crystal & space group & case & functional & result & measured \\
\hline
In$_2$Ga$_3$AuBi$_6$ & P3m1 & lattice fixed to that of In$_2$Ga$_3$AuSb$_6$ & DFT (r2SCAN) & theoretical E$_{gap}$ 0.00 eV & - \\
Zr2CS2 & I4/mmm & - & PBE+D3(BJ) & G$_H$ 35.93 GPa; polycrystalline Young's modulus (Hill) 90.15 GPa; elastic stiffness constant C$_{11}$ 276.8 GPa; elastic stiffness constant C$_{12}$ 94.64 GPa; elastic stiffness constant C$_{13}$ 11.00 GPa; elastic stiffness constant C$_{33}$ 33.95 GPa & - \\
ZrTiO$_4$ & Pmn2$_1$ & +2% (001) biaxial strain & DFT (PBEsol) & a 3.970 Å; lattice constant b 6.358 Å; length of lattice vector c 8.967 Å; calculated density 2.980 g/cm3; mean distance to the closest neighbouring atom 1.889 Å; minimum first-shell distance around O 1.798 Å & unstrained ZrTiO4 (orthorhombic, Pbcn): density = 5.15 g/cm³ (theoretical density from unit cell) \\
MgGeSn$_2$N$_4$ & I$\bar{4}$ & - & DFT (LDA) & volume per atom 14.0 Å³/atom & - \\
AuAgO8Br2 & R3m & at 3 GPa & PBE+D3(BJ) & calculated density 4.633 g/cm3; mean distance to the closest neighbouring atom 1.786 Å; minimum first-shell distance around O 1.631 Å; d$_{max}$ from O to its first coordination shell 1.657 Å; ΔV/V$_0$ -32.05 % & - \\
K$_4$Au$_6$S$_5$ & P31m & - & PW91 & volume per atom 29.6 Å³/atom & K4Au6S5 (P-62c): volume = 26.39 Å³/atom (diffraction) \\
CsRbSc$_2$Se$_4$ & C2/m & uniaxially strained by -1% along [001] & DFT (LDA) & harmonic mean of the directional hole effective masses 0.374 m_0 & - \\
Hf3ZrN2 & Amm2 & at 15 GPa & PW91 & theoretical E$_{gap}$ 0.00 eV & - \\
Pb$_2$TiRuO$_6$ & P4/mmm & - & DFT (PBE) & volume per atom 12.5 Å³/atom & - \\
GeBiSbTe4 & - & sheet & hybrid DFT (HSE06) & theoretical E$_{gap}$ 1.26 eV & - \\
half-Heusler ScNiSb & F-43m & - & DFT (r2SCAN) & theoretical smallest direct gap 1.359 eV & - \\
ZrTaSiGe & Pmm2 & -1% biaxial strain in the (010) plane & DFT (PBE) & N(E) within ~0.2 eV of E$_F$ 0.418 states/eV per atom & - \\
AgCuAl2 & Cm & +1.6% uniaxial strain along [001] & DFT (PBE) & volume per atom 15.4 Å³/atom & - \\
InGaPSb & Pmm2 & - & DFT (LDA) & incompressibility 62 GPa & - \\
BaZrTe3 & P63/mmc & - & PET-OMat-S (machine-learned potential) & enthalpy of formation -1.18 eV atom⁻¹ & - \\
CsInSe & Cmcm & - & PBE0 & theoretical smallest direct gap 1.307 eV & - \\